Calculated properties

LDA run on orthorhombic Ba₃ZrTi₂O₉ (Pmm2, No. 25) finished: calculated electronic band gap = 2.0 eV
LDA+U run on CaH2O2, sheet finished: m_h* (harmonic average over directions) = 1.243 m_e
PBEsol run on PbZnSeTe (P3m1) finished: ΔE_f = -0.3 eV atom⁻¹
LDA run on TiVP₂S₆, sheet, +1.6% in-plane biaxial strain finished: electron work function = 4.5 eV
PBEsol run on rhombohedral ordered MnS₀.₅Se₀.₅ (R3̄m, No. 166), (0001) plane strained biaxially by +3% finished: lattice strain Δd/d_0 of the (0001) planes = -2.769 %
optB88-vdW run on tetragonal ordered BaZr₀.₅Ti₀.₅O₃ (P4/mmm, No. 123), (001) plane strained biaxially by -2.25% finished: electron effective mass m* = 0.63 m_e
PBEsol run on tetragonal AuPt (P4/mmm, No. 123) finished: elastic modulus C13 = 203.1 GPa, elastic modulus C33 = 259.4 GPa, elastic modulus C44 = 50.08 GPa, Poisson's ratio ν_H in the Hill approximation = 0.417, polycrystalline P-wave velocity = 3.709 km/s, transverse elastic wave velocity in the polycrystal = 1.399 km/s
GW (G₀W₀@PBE) run on monoclinic AlB₂N₃ (Cm, No. 8), uniaxially strained by -1% along [001] finished: calculated electronic band gap = 4.1 eV
HSE06 run on ordered W₀.₅Mo₀.₅Se₂, sheet finished: ionization energy = 5.6 eV
AM05 run on orthorhombic BaPbTi₂O₆ (Pmm2, No. 25), (100) plane strained biaxially by -3% (remark: doubtful: it relaxed to a cell whose proportions differ from the given one's by over 8%) finished: calculated E_g^dir = 2.007 eV
PET-OMat-S (machine-learned potential) run on MoVC (P3m1) (remark: without LO-TO splitting) finished: highest Γ-point phonon frequency = 652 cm^-1
HSE06 run on h-ScN (P6₃/mmc, No. 194) finished: calculated E_g^dir = 2.333 eV [measured: ScN (rock-salt, Fm-3m): smallest direct gap 2.1 eV]
PBE run on rhombohedral LaYCr₂O₆ (R3, No. 146), [0001] axis strained by +2%, remaining dimensions unchanged finished: highest spin moment of any atom = 2.638 Bohr magnetons, energy difference ΔE with respect to the unstrained lattice = 0.631 meV atom⁻¹, applied uniaxial stress (σ > 0 for tension) = 1.899 GPa
PET-MAD-S 1.6 (machine-learned potential) run on monoclinic TaVS₅ (P2/m, No. 10) finished: bulk elastic modulus = 55 GPa
PBE run on tetragonal Na₂NiCoAs₂ (P4̄m2, No. 115) finished: atomic volume = 18 Å^3/atom
PW91 run on ordered WS₁.₅Se₀.₅, sheet, ε_xx = +1.5%, other strain components zero, x ∥ shortest lattice vector (remark: doubtful) finished: electron affinity (EA) = 3.7 eV
r2SCAN run on tetragonal ordered Si₀.₅Ge₀.₂₅Sn₀.₂₅ (P4̄m2, No. 115) finished: lowest zone-center optical phonon frequency (negative if imaginary) = 86.13 cm^-1
PBEsol run on ScAlO3 perovskite (Pnma) (remark: doubtful: the differences between the cells may be largely numerical noise or rounding) finished: electron effective mass m* = 2.84 m_e
PBEsol run on orthorhombic NbVN₂ (Imm2, No. 44) finished: volumetric mass density = 7.450 g/cm^3, mean nearest-neighbour distance = 2.117 Å
HSE06@PBE run on ordered WSe₁.₅S₀.₅, sheet, +2% in-plane biaxial strain finished: calculated electronic band gap = 1.8 eV
PBE run on rhombohedral B₂NAs (R3m, No. 160) finished: volumetric mass density = 4.627 g/cm^3, mean nearest-neighbour distance = 1.726 Å, unit-cell edge length a = 3.032 Å, cell parameter along the c axis = 14.95 Å, As-site bond length averaged over the 4 nearest neighbours = 1.978 Å
PBEsol+SOC run on Sn5Ge2Si3 (R3m) finished: density of states within about 0.2 eV of the Fermi energy = 0.115 states/eV per atom
PET-MAD-S 1.6 (machine-learned potential) run on hcp Ti, 2 GPa finished: enthalpy with the P6/mmm phase taken as zero = 25.43 meV atom⁻¹
PBE+D3(BJ) run on trigonal Se (P3₂21, No. 154) finished: atomic volume = 24 Å^3/atom [measured: volume 27.10 Å³/atom (diffraction)]